DFT results

vdW-DF-C09 predicts that Ag$_{4}$CuAuIn$_{2}$ (Pmm2, orthorhombic) has a density of states within about 0.2 eV of the Fermi energy of 0.305 states/eV per atom. Measurements on CuSe (P63/mmc) find a volume of 19.31 Å³/atom (diffraction). rev-vdW-DF2 gives copper monoselenide (CuSe) (F-43m, cubic) a cell volume per atom of 20.5 A^3/atom. PBEsol predicts that ordered Ge$_{0.75}$Sn$_{0.25}$ (Fm-3m, cubic) has a formation enthalpy of 0.23 eV atom⁻¹. HSE06@PBE predicts that a 2D sheet of molybdenum dioxydibromide (MoO$_{2}$Br$_{2}$) has an IP of 7.71 eV. Measurements on unstrained K2HgO2 (I4/mmm) find a volume of 21.42 Å³/atom (diffraction). CHGNet 0.3.0 (machine-learned potential) gives K$_{2}$HgO$_{2}$ (I4/mmm, tetragonal) (-3% biaxial strain parallel to (110)) a cell volume per atom of 21.9 A^3/atom. rSCAN gives ordered Sn$_{0.25}$Ge$_{0.625}$Si$_{0.125}$ (P3m1, trigonal) (remark: doubtful: it includes the strain energy of another functional's geometry) a formation enthalpy of 0.10 eV atom⁻¹. Measurements on unstrained Na3Sb (α, P63/mmc) find a band gap of 1.1 eV. HSE06 predicts that hexagonal trisodium antimonide (+1.5% biaxial strain parallel to (0001)) has a calculated direct gap E$_{g}$,dir of 1.000 eV. r²SCAN+rVV10 predicts that PbHgI$_{4}$ (R-3m, rhombohedral) has a cell volume per atom of 39.1 A^3/atom. r²SCAN gives Si2GeSn (P3m1) (+1% uniaxial strain along [0001]) a density of states within about 0.2 eV of the Fermi energy of 0.072 states/eV per atom, a strain energy E$_{s}$ of 1.137 meV per atom and a uniaxial stress (tension positive) of 1.519 GPa. PBEsol gives Ge$_{3}$C$_{5}$ (P-43m, cubic) a stiffness matrix element C44 of 217.5 GPa, an isotropic Poisson ratio (VRH) of 0.185, an empirically estimated Vickers hardness of 27.15 GPa, an aggregate compressional wave velocity V$_{P}$ of 9.070 km/s, a polycrystalline shear wave velocity of 5.640 km/s and an elastic Debye temperature θ$_{D}$ of 853.2 K. r²SCAN gives ordered Mg$_{0.5}$Zn$_{0.5}$O (R-3m, rhombohedral) (+3% uniaxial deformation along [11-20]) (remark: without LO-TO splitting) a highest Γ-point phonon frequency of 626 1/cm. GW (G0W0 from PBE) gives alpha-CsPbI3 (Pm-3m) a calculated direct gap E$_{g}$,dir of 2.073 eV. LDA predicts that bismuth oxyselenide (Bi$_{2}$O$_{2}$Se) (I4/mmm, tetragonal) has a K$_{0}$ of 92 GPa. RPBE gives ordered In$_{0.5}$Ga$_{0.5}$As (R-3m, rhombohedral) (at the lattice parameters of InGaSb$_{2}$) (remark: doubtful) a mean Fermi velocity ⟨v$_{F}$⟩ of 6.396 10⁵ m/s. PBE+D3(BJ) predicts that Cd$_{2}$HgZnS$_{4}$ (P3m1, trigonal) (-0.8% biaxial strain parallel to (0001)) has a calculated direct gap E$_{g}$,dir of 0.623 eV. Experimentally, unstrained TiO2 (anatase, I41/amd) has a smallest direct gap of 3.5 eV. LDA gives titania(B) (C2/m, monoclinic) (+2.4% uniaxial deformation along [010]) a calculated direct gap E$_{g}$,dir of 2.888 eV.